Computed values

At the HSE06+D3 level, C20H16Br2 (P-1, triclinic) (at 3 GPa) shows a longest center-to-vertex distance in the H coordination polyhedron of 1.083 Å and a volume change of -15.63 %.
At the HSE level, Mn2VZrHf2Si4 (Cm, monoclinic) (ε_[010] = +1.6%, uniaxial) shows a mean atomic volume of 15 A^3/atom.
According to r²SCAN, strontium boride (Pm-3m, cubic) (-2.25% uniaxial deformation along [110], cell otherwise fixed) has a softest optical mode frequency at q = 0 (negative if unstable) of 168.3 1/cm.
At the HSE level, rock-salt mercury(II) selenide (at 3 GPa) shows a near-Fermi-level density of states (DOS, window half-width ≈ 0.2 eV) of 0.384 states/eV per atom and an average Fermi velocity of 6.935 10⁵ m/s.
According to r2SCAN+rVV10, SrGeOSe2 (P2_12_12_1, orthorhombic) has a mean atomic volume of 24 A^3/atom.
According to r2SCAN+rVV10, CoGe2F6 (P-1, triclinic) has a highest spin moment of any atom of 2.768 Bohr magnetons.
At the HSE level, beta-trilithium tantalate (+2% uniaxial deformation along [001], cell otherwise fixed) shows a computed energy band gap of 6.2 eV. As measured, unstrained Li3TaO4 (C2/c) has a smallest direct gap of 4.85 eV (diffuse reflectance).
According to r²SCAN, YZr2Au3 (P4/mmm) has a near-Fermi-level density of states (DOS, window half-width ≈ 0.2 eV) of 0.992 states/eV per atom.
At the GGA-PBEsol level, Sn2TiMnLa (I-4m2, tetragonal) (remark: doubtful) shows a near-Fermi-level density of states (DOS, window half-width ≈ 0.2 eV) of 0.806 states/eV per atom, a spin polarization near EF of -26.55 %, a highest spin moment of any atom of 3.017 Bohr magnetons, a MCA energy (positive for easy-axis anisotropy) of 0.090 meV per atom, a magnetocrystalline anisotropy energy density (positive for an easy axis) of 0.633 MJ/m³ and an orbital moment m_orb of the most strongly magnetic element of 0.027 Bohr magnetons.
At the SevenNet-0 (machine-learned potential) level, Sn2NiPd4Au (Amm2, orthorhombic) shows a ΔHf of -0.4 eV atom⁻¹.
According to r²SCAN, AgLa2LiO2Te2 (P-4m2, tetragonal) has a directionally averaged hole effective mass (harmonic mean) of 0.465 m0.
According to PBEsol+DMFT, NiGeOS (P4/nmm, tetragonal) has a max. long-lived d moment (PM state) of 0.267 Bohr magnetons, a largest instantaneous d-shell moment m_inst of 1.116 Bohr magnetons and a quasiparticle mass renormalisation of 1.635.